| compound | space group | case | method | remark | heat of formation [eV atom⁻¹] | experimental value |
|---|---|---|---|---|---|---|
| Sc5AlN6 | C2/m | - | optB86b-vdW | doubtful: it includes the strain energy of another functional's geometry | -1.98 | - |
| Cs₃BrI₂ | P4/mmm | - | GGA-PBEsol | - | -1.76 | - |
| cubic PbTiO3 | Pm-3m | started as Pm-3m | GGA-PBE | - | -2.30 | PbTiO3 (P4mm): formation enthalpy -1191 kJ/mol, or -2.468 eV/atom (single crystal, 298 K, Knudsen effusion mass spectrometry with DSC heat capacities) |
| Ni₂Cu₁₃Sb₁₂ | C2 | - | GGA-PBE | - | 0.02 | - |
| NdVO₃ | Pm3̄m | - | r2SCAN+rVV10 | doubtful: it includes the strain energy of another functional's geometry | -3.26 | - |
| LaCoO₂S | Pmm2 | - | GGA-PBEsol | - | -1.97 | - |
| ZnNiTe2 | P-3m1 | - | SevenNet-0 (machine-learned potential) | - | -0.19 | - |
| Hf₂TiC₃ | P3̄m1 | - | PET-OMAD-S (machine-learned potential) | - | -0.95 | - |
| TiMo | Pm3̄m | - | LAK | - | 0.04 | - |
| PtNi₃ | R3̄m | spins ferromagnetic | GGA-PBEsol | - | 0.04 | - |
| GeSnSeTe | P4/mmm | - | PET-MAD-S 1.6 (machine-learned potential) | - | -0.17 | - |
| AgSbS₂ (silver antimony disulfide) | R3̄ | - | GGA-PBEsol | - | -0.18 | AgSbS2 (phase not stated): formation enthalpy -103 kJ/mol, or -0.267 eV/atom (298 K, EMF) |
| BP (boron monophosphide) | P6₃/mmc | - | GGA-PBE | doubtful: it includes the strain energy of another functional's geometry | 0.77 | BP (phase not stated): formation enthalpy -27.6 kcal/mol, or -0.598 eV/atom (298 K, crystalline, fluorine bomb calorimetry) |
| Al2InGaO6 | R3 | - | MACE-MPA-0+D3(BJ) (machine-learned potential) | - | -2.55 | - |
| zinc-blende tin monotelluride | - | - | rev-vdW-DF2 | - | 0.03 | SnTe (Fm-3m): formation enthalpy -15.04 kcal/mol |
| Sn₃Se₂Te | I4/mmm | - | GGA-PBEsol | - | -0.37 | - |
| ZnGePAs | R3m | - | PET-OMat-S (machine-learned potential) | - | -0.08 | - |
| Fe₄Co₃Pd | Im3̄m | - | SevenNet-l3i5 (machine-learned potential) | - | 0.01 | - |
| SnZrO₃ | P4mm | - | SevenNet-l3i5 (machine-learned potential) | - | -2.36 | - |
| PbPd₃Te₄ | Pmmm | - | LAK | doubtful: it includes the strain energy of another functional's geometry | -0.19 | - |
| Al₃P₂Sb | Imm2 | - | GGA-PBEsol | doubtful: it includes the strain energy of another functional's geometry | -0.38 | - |
| Ge2HfNbO6 | P4/mmm | - | GGA-PBE | - | -1.96 | - |
| ordered Sc₀.₆In₀.₄N | R3̄m | - | vdW-DF-cx | doubtful: it includes the strain energy of another functional's geometry | -1.42 | - |
| WC-type molybdenum monophosphide | - | - | GGA-PBE | - | -0.68 | - |
| MgZnO2 | P3m1 | P3m1 order with 33% unlike pairs | LDA | doubtful: it includes the strain energy of another functional's geometry | -2.18 | - |
| NaLaZr₂O₆ | Imm2 | - | GGA-PBE | doubtful: it includes the strain energy of another functional's geometry | -3.19 | - |
| ordered HgS₀.₅Se₀.₅ | P3m1 | - | PW91 | doubtful: it includes the strain energy of another functional's geometry | -0.17 | - |
| ZrRuN₂ | P4/mmm | - | PW91 | doubtful: it includes the strain energy of another functional's geometry | -0.57 | - |
| Ca₂AgIn | Amm2 | - | GGA-PBE | - | -0.37 | - |
| PtCu₅ | C2/m | - | PBE+rVV10L | doubtful: it includes the strain energy of another functional's geometry | -0.08 | - |
| Sn3SeTe2 | P-3m1 | - | GGA-PBE | doubtful: it includes the strain energy of another functional's geometry | -0.32 | - |
| ordered In₀.₅Al₀.₅P₀.₅Sb₀.₅ | Pmm2 | - | GGA-PBE | - | -0.23 | - |